Simulation summary

1. LiCoF4 [P21/c], (010) slab, 9.6 Å thick: r²SCAN+rVV10 (remark: not the ground state) ionisation energy 8.39 eV
2. BiSbTe3 [R3m], sheet, 2 layers: PBE+D3(BJ) (remark: doubtful) ionisation energy 4.86 eV
3. β-GaS [P63/mmc], 2D sheet, 3-layer: HSE06@PBE ionisation energy 6.33 eV; vs measured: GaS (P63/mmc): ionisation energy 6.5 eV (ultraviolet photoemission in ultrahigh vacuum)
4. wurtzite InN, (10-10) slab, 6.2 Å thick: RPBE ionisation energy 5.00 eV
5. BeZnSTe [R3m], (11-20) slab, 3.9 Å thick: PBE+D3(BJ) ionisation energy 5.87 eV
6. HgCd2S2Se [P3m1], (11-20) surface, 4.3 Å film: LDA ionisation energy 6.02 eV
7. CdO [F-43m], (110) surface, 9.0 Å film: HSE ionisation energy 6.55 eV
8. Be3ZnSTeSe2 [Cm], (010) slab, 7.6 Å thick: GGA-PBEsol ionisation energy 6.07 eV
9. ZnTe, (10-10) film, about 11 Å thick, with Se for the outermost Te: GGA-PBE ionisation energy 5.38 eV
10. Hg2SeTe [P3m1], (11-20) surface, 4.6 Å film: GGA-PBE ionisation energy 5.35 eV
11. MgSnAs2, (11-20) film, about 9 Å thick (on the ordered crystal's own axes), with P for the outermost As: GGA-PBE ionisation energy 5.15 eV
12. ZrPtSi [F-43m], (110) slab, 10.8 Å thick: HSE06@PBE (remark: doubtful: the step to a band edge, which was taken from another method's bands, may not hold here) ionisation energy 3.93 eV
13. Cd5S3Se2 [R3m], (11-20) surface, 4.3 Å film: PBE+D3(BJ) ionisation energy 5.82 eV
14. TiGeO4 [Cmmm], (010) surface, 13.0 Å film: GGA-PBE ionisation energy 7.75 eV
15. MgCdSe2 [R-3m], (11-20) slab, 7.9 Å thick: HSE06@PBE ionisation energy 5.58 eV
16. In2PSb [P3m1], (11-20) slab, 6.7 Å thick: GGA-PBE ionisation energy 5.00 eV
17. SnSi3C4 [P3m1], (11-20) surface, 6.4 Å film: GGA-PBEsol ionisation energy 5.32 eV
18. HfTiSe4 [Pc], (010) surface, 6.5 Å film: WC ionisation energy 5.98 eV
19. NiTeSe [P3m1], (11-20) surface, 3.7 Å film: r²SCAN ionisation energy 4.76 eV
20. Cd4S3Te [R-3m], (11-20) slab, 3.9 Å thick: AM05 ionisation energy 5.17 eV
21. AlPO4 [P21], (001) slab, 4.5 Å thick: WC ionisation energy 8.26 eV
22. ZrSSe [Imma], (110) slab, 8.0 Å thick: r²SCAN ionisation energy 5.85 eV
23. zinc-blende ZnS [F-43m], (110) surface, 9.5 Å film: rev-vdW-DF2 ionisation energy 6.17 eV; vs measured: ionisation energy 7.5 eV ((110) face, photoemission)
24. chalcopyrite AgAlSe2 [I-42d], (110) slab, 10.4 Å thick: HSE06@PBE ionisation energy 6.50 eV